| compound | symmetry | case | theory | remark | result | lab value |
|---|---|---|---|---|---|---|
| CdPb$_{5}$S$_{6}$ | C2/m, no. 12 | $\mathrm{In_{Pb}}$ center (site 3 of 3), site fraction 1/15 | DFT (r2SCAN) | - | calculated maximum bandgap in the neighbourhood of the Fermi energy 0.612 eV; calculated HOMO-LUMO energy gap ΔE$_{HL}$ 0.000 eV | - |
| GaCrTaC | P-3m1, no. 164 | - | DFT (r2SCAN) | - | DOS near E$_{F}$ (about ±0.4 eV) 0.607 states/eV per atom | - |
| FeTeO$_{3}$F | P2$_{1}$/c, no. 14 | (001)-oriented surface, film 6.2 angstroms in thickness | hybrid DFT (HSE06) | not the ground state | calculated E$_{gap}$ 2.79 eV | - |
| Fe4Ni | R-3m | (10-11) surface, 6.3 Å film | DFT (r2SCAN) | - | mean nearest-neighbour (NN) spacing 2.451 Å; extent of the slab's atomic coordinates along the surface normal 5.756 Å; min. internuclear distance 2.415 Å | - |
| Sr3CoIrO6 | R-3c | neutral Co vacancy, 44-atom cell, from the pure elements | DFT-PBEsol | doubtful: the run may have ended in a false, metastable or unconverged electronic or spin state | defect formation energy 0.51 eV | - |
| Ca$_{3}$Al$_{2}$O$_{6}$ (tricalcium aluminate) | I4/mmm, no. 139 | $\mathrm{P_{O}}$ center (next to 1 Al), site fraction 1/30 | DFT (r2SCAN) | - | lattice parameter a 3.672 Å; c-axis length 19.27 Å; average distance from the dopant atom to the nearest neighboring atom 2.254 Å; relative change in mean atomic volume 2.991 % | - |
| Ru2Ni3Al5 | Cmmm | (100) surface, 6.1 Å film | r2SCAN+rVV10 | - | DOS near E$_{F}$ (about ±0.2 eV) 0.660 states/eV per atom | - |
| Zr4PtCu | P4/mmm | - | r2SCAN+SOC | - | DOS near E$_{F}$ (about ±0.4 eV) 0.681 states/eV per atom | - |
| ordered Hf$_{0.75}$Ti$_{0.25}$Zr$_{2}$N | C2/m, no. 12 | - | DFT (r2SCAN) | - | theoretical density 7.984 g/cc; mean nearest-neighbour (NN) spacing 2.199 Å; lattice parameter a 10.92 Å; b 9.895 Å; c-axis length 5.449 Å; β angle of the conventional unit cell 104.7 ° | - |
| In5AlAs2P2Sb2 | Pm | - | r2SCAN+rVV10 | doubtful: it includes the strain energy of another functional's geometry | E$_{form}$ -0.29 eV/atom | - |
| Ru$_{5}$TaSi$_{4}$ | P4/mmm, no. 123 | (101)-oriented surface, film 8.6 angstroms in thickness | hybrid DFT (HSE06) | doubtful | DOS near E$_{F}$ (about ±0.2 eV) 0.258 states/eV per atom | - |
| Al$_{2}$In$_{5}$P$_{7}$ | P1, no. 1 | $\mathrm{Zn_{In}}$ center (site 2 of 5), site fraction 1/10 | DFT (LDA) | doubtful: it includes the strain energy of another functional's geometry | substitutional energy 0.62 eV | - |
| Al$_{3}$CoRh$_{2}$ | P4/mmm, no. 123 | (110)-oriented surface, film 8.3 angstroms in thickness | vdW-DF2 | - | DOS near E$_{F}$ (about ±0.2 eV) 0.485 states/eV per atom; spin polarization near E$_{F}$ -11.98 %; largest local magnetic moment (spin contribution) 0.298 Bohr magnetons | - |
| monoclinic BaYMnS4 | P2_1/m | neutral manganese-on-yttrium antisite defect, 28-atom host supercell, chemical potentials taken from the elemental phases | BEEF-vdW | doubtful: it includes the strain energy of another functional's geometry | defect formation energy 4.54 eV | - |
| Zn$_{5}$Au$_{2}$Co | - | (100) slab, film thickness ~8 Å, plane indexed on the ordered lattice, Ag replacing the outermost Au atoms | DFT-PBEsol | - | DOS near E$_{F}$ (about ±0.2 eV) 0.373 states/eV per atom; spin polarization near E$_{F}$ -26.48 %; largest local magnetic moment (spin contribution) 0.573 Bohr magnetons | - |
| WTi2SiC4 | Pm | neutral Si interstitial, 32-atom cell, from the pure elements | AM05 | doubtful: it includes the strain energy of another functional's geometry | defect formation energy 0.35 eV | - |
| ZrCo4Au | F-43m | neutral Au vacancy, 24-atom cell, from the pure elements | r2SCAN+rVV10 | - | defect formation energy 2.49 eV | - |
| MgAg2SiTe4 | I-42m | - | hybrid DFT (HSE06) | - | calculated E$_{gap}$ 1.45 eV | - |
| AlBrI$_{2}$ | Cm, no. 8 | neutral $\mathrm{V_{I}}$ center (2-fold site), 36-atom cell, chemical potentials of the pure elements | PET-OMat-S+D3(BJ) (machine-learned potential) | - | defect formation energy 3.28 eV | - |
| La$_{2}$Sn$_{2}$O$_{7}$ (lanthanum stannate) | Fd-3m, no. 227 | $\mathrm{Rh_{Sn}}$ center, site fraction 1/8 | DFT-PBEsol | - | cell spin magnetic moment 1 Bohr magnetons; largest local magnetic moment (spin contribution) 0.566 Bohr magnetons | - |
| chalcopyrite copper aluminum disulfide | - | - | hybrid DFT (HSE06) | - | lattice parameter a 5.330 Å; c-axis length 10.46 Å | a = 5.323 Å |
| ZnBaS$_{2}$O$_{8}$ | P-3, no. 147 | neutral $\mathrm{V_{S}}$ center, 36 atoms per supercell | PBEsol+SOC | - | cell spin magnetic moment 6 Bohr magnetons; largest local magnetic moment (spin contribution) 1.214 Bohr magnetons; highest atom-resolved orbital moment m$_{L}$ in absolute value 0.002 Bohr magnetons | - |
| Hf4MoPd3 | P4/mmm | (110) surface, 9.2 Å film | DFT (r2SCAN) | - | specific surface energy 1.83 J/m² | - |
| Ga$_{2}$VNb$_{3}$C$_{2}$ | P3m1, no. 156 | $\mathrm{Al_{Ga}}$ center (next to 6 Ga, 3 Nb and 3 V), site fraction 1/8 | DFT-PBEsol | - | DOS near E$_{F}$ (about ±0.4 eV) 0.447 states/eV per atom | - |
| Ga$_{3}$MnBa | P4/mmm, no. 123 | $\mathrm{Ge_{Ga}}$ center, site fraction 1/18 | hybrid DFT (HSE06) | doubtful | cell spin magnetic moment 0.250 Bohr magnetons; largest local magnetic moment (spin contribution) 3.154 Bohr magnetons | - |
| Pb$_{3}$Mg$_{2}$S$_{4}$Se | R-3m, no. 166 | (11-20)-oriented surface, film 6.0 angstroms in thickness | hybrid DFT (HSE06) | - | valence band maximum below the vacuum level 4.94 eV | - |
| Zn$_{3}$CuHf$_{4}$ | P4/mmm, no. 123 | (110)-oriented surface, film 9.1 angstroms in thickness | DFT (r2SCAN) | - | DOS near E$_{F}$ (about ±0.2 eV) 0.960 states/eV per atom | - |
| Ni$_{7}$Pt$_{5}$ | C2/m, no. 12 | (001)-oriented surface, film 16.4 angstroms in thickness | hybrid DFT (HSE06) | - | calculated E$_{gap}$ 0.00 eV | - |
| B19 AuTi | Pmma, no. 51 | (100)-oriented surface, film 9.2 angstroms in thickness | EAM (force field) | - | specific surface energy 1.04 J/m² | - |
| Sn$_{2}$PbS$_{3}$ | P-3m1, no. 164 | (11-20)-oriented surface, film 6.1 angstroms in thickness | DFT-PBEsol | - | specific surface energy 0.56 J/m² | - |
| InAg$_{2}$Mg$_{2}$ | - | (100) slab, film thickness ~8 Å, plane indexed on the ordered lattice, Hg replacing the outermost Ag atoms | SCAN+rVV10 | - | E$_{vac}$ − E$_{F}$ 4.14 eV | - |
| RhCo4Pt3 | C2/m | (010) surface, 4.0 Å film | DFT-PBEsol | - | net spin moment 1.20 μB/atom | - |